Calculations on hexagonal boron nitride (P63/mmc before relaxation) with rev-vdW-DF2 yield a V/N of 9.0 Å3/atom. Measurements on it find a volume of 9.04 Å³/atom (diffraction).

Calculations on a 2D form of ruthenium(III) bromide with PBE yield a magnetization M of 0.25 Bohr magnetons per atom.

Calculations on AuAlTe2 (space group P-3m1) with HSE06 yield a calculated E$_{g}$ of 0.00 eV.

With HSE06@PBE, we obtain for a 2D form of hafnium zirconium sulfide (HfZr$_{2}$S$_{6}$) an ionization potential (IP) of 6.89 eV.

With PW91, we obtain for ideal beta-cristobalite silica (+2% biaxial strain in (110), no Poisson relaxation) a strain energy per atom of 13.38 meV per atom and a ⟨σ$_{∥}$⟩ (tension positive) of 5.830 GPa.

Calculations on a 2D form of Sb$_{2}$Se$_{2}$Te (biaxially strained in plane by +4.5%) with PET-OMAD-S (machine-learned potential) yield a strain energy per atom of 21.86 meV per atom and an average in-plane stress (tensile positive) of 2.501 N/m.

Calculations on GeSi5 (space group Amm2) with PET-MAD-S 1.6 (machine-learned potential) yield a formation enthalpy of 0.02 eV atom⁻¹.

With PBEsol, we obtain for Ba$_{2}$PCl (space group R$\bar{3}$m, No. 166) (uniaxial strain ε = -1.6% along [11$\bar{2}$0]) a minimum optical phonon frequency ω$_{min}$ at the Γ point (imaginary modes negative) of 74.35 cm^-1.

Calculations on CsPtCoF5 (space group Imma) with r2SCAN yield a maximum local spin moment of 2.750 μB.

With PBE, we obtain for InAl$_{2}$Sb$_{2}$As (space group Imm2, No. 44) a V/N of 29.6 Å3/atom.

Calculations on BiAlO3 (space group R3m) (on the lattice of BiScO3) with PBEsol yield a calculated E$_{g}$ of 2.93 eV.

With r2SCAN, we obtain for nickel monosilicide (space group Pmmn, No. 59) (uniaxial strain ε = +2.4% along [010]) (remark: without LO-TO splitting) a highest optical phonon frequency at Γ of 418 cm^-1. When NiSi (Pnma) is measured, the highest zone-centre phonon is 398 cm⁻¹ (film, Raman scattering at room temperature).

Calculations on ordered Mg$_{0.2}$Zn$_{0.8}$O (space group Cm, No. 8) ((100) in-plane biaxial strain of +1%) with PBE yield a unit-cell edge length a of 10.84 Å, a cell parameter along the b axis of 3.309 Å, a c-axis length of 8.080 Å, a calculated density of 4.875 g/cc, a mean nearest-neighbour (NN) spacing of 2.001 Å and a shortest O–neighbor distance in the first coordination shell of 1.989 Å.

With PBE, we obtain for cesium lithium bismuth oxide (CsLi$_{6}$BiO$_{6}$) (space group R$\bar{3}$m, No. 166) a calculated density of 4.922 g/cc, a mean nearest-neighbour (NN) spacing of 2.093 Å, a unit-cell edge length a of 8.644 Å, a c-axis length of 7.500 Å and a mean Cs-site bond distance (CN = 24) of 3.136 Å.

Calculations on magnesium metagermanate (space group C2/c, No. 15) with PBE yield a mean Ge-site bond distance (CN = 4) of 1.777 Å.

With optB88-vdW, we obtain for ordered InGa$_{0.5}$Al$_{0.5}$O$_{3}$ (space group R3, No. 146) (remark: doubtful: it includes the strain energy of another functional's geometry) a formation enthalpy of -2.14 eV atom⁻¹.

With r2SCAN, we obtain for yttrium niobate (space group P$\bar{4}$m2, No. 115) (at a pressure of 10 GPa) a hole effective mass (harmonic mean over directions) of 1.350 mₑ.

With PBEsol, we obtain for HfAl (space group P-6m2) (+2% uniaxial strain along [1-100]) a unit-cell edge length a of 3.062 Å, a c-axis length of 4.802 Å, a calculated density of 8.881 g/cc, a mean nearest-neighbour (NN) spacing of 2.967 Å, a shortest Hf–neighbor distance in the first coordination shell of 2.967 Å and a maximum distance from Hf to its first-shell neighbors of 3.062 Å. As measured, unstrained HfAl (amorphous) has a density of 8.34 g/cm³ (mechanically alloyed powder, hot pressed to full density).

Calculations on magnesium plumbide (space group Fm$\bar{3}$m, No. 225) with PBE yield a minimum optical phonon frequency ω$_{min}$ at the Γ point (imaginary modes negative) of 164.6 cm^-1.

Calculations on the Co-Cu compound Co$_{7}$Cu (space group C2/m, No. 12) (uniaxial strain ε = +0.5% along [001]) with PBEsol yield a unit-cell edge length a of 7.766 Å, a cell parameter along the b axis of 3.491 Å, a c-axis length of 7.014 Å, a calculated density of 9.309 g/cc, a mean nearest-neighbour (NN) spacing of 2.440 Å and a shortest Cu–neighbor distance in the first coordination shell of 2.470 Å.

With PBE, we obtain for potassium barium ruthenium oxide (KBa$_{3}$Ru$_{2}$O$_{9}$) (space group P6$_{3}$/mmc, No. 194) a V/N of 17.0 Å3/atom.

With PBEsol, we obtain for SnZn3Zr4O12 (space group Im-3) a formation enthalpy of -2.58 eV atom⁻¹.

With HSE06@PBE, we obtain for ordered Na$_{1.5}$Li$_{1.5}$Bi (space group P3m1, No. 156) (using the Na$_{3}$Li$_{3}$Sb$_{2}$ cell parameters) a calculated minimum direct energy gap of 0.756 eV.

Calculations on L12 Pt3Ag (space group Pm-3m) with PBE yield a density of states within about 0.2 eV of the Fermi energy of 0.939 states/eV per atom and an avg. Fermi velocity v$_{F}$ of 4.158 10⁵ m/s.

Calculations on tantalum titanium silicide (Ta$_{3}$TiSi$_{8}$) (space group C222, No. 21) (uniaxial strain ε = +2.4% along [010]) with MACE-MPA-0 (machine-learned potential) yield a strain energy per atom of 9.041 meV per atom and a uniaxial stress (tension positive) of 8.186 GPa.

Calculations on indium gallium aluminum antimonide (InGaAlSb$_{3}$) (space group Imm2, No. 44) (+4.5% [010]/[100] shear strain) with r2SCAN yield a calculated E$_{g}$ of 0.51 eV.

With PBE, we obtain for titanium aluminide (space group P$\bar{6}$m2, No. 187) ((11$\bar{2}$0) in-plane biaxial strain of +0.8%) a strain perpendicular to the (11$\bar{2}$0) plane of -1.062 %.

With RPBE, we obtain for ScInSnSiO7 (space group P1) a calculated minimum direct energy gap of 3.127 eV.

Calculations on zirconium molybdenum telluride (ZrMoTe$_{4}$) (space group Pmn2$_{1}$, No. 31) with r2SCAN+rVV10 (remark: doubtful: it includes the strain energy of another functional's geometry) yield a formation enthalpy of -0.49 eV atom⁻¹.

Calculations on ordered W$_{0.25}$Mo$_{0.75}$ (space group P2/m, No. 10) (uniaxial strain ε = +2.4% along [001]) with SevenNet-l3i5 (machine-learned potential) yield a V/N of 16.1 Å3/atom.

Calculations on rubidium cobalt chromium fluoride (RbCoCrF$_{6}$) (space group C2/m, No. 12) with r2SCAN yield a calculated E$_{g}$ sampled on the k-grid (possibly larger than the full-zone gap, set to 0 when less than 0.1 eV) of 1.44 eV.

With PBE, we obtain for magnesium aluminate (space group Imma, No. 74) ((010) in-plane biaxial strain of +1.2%) a V/N of 9.7 Å3/atom. In experiments on unstrained MgAl2O4 (Fd-3m), the volume is 9.87 Å³/atom (diffraction).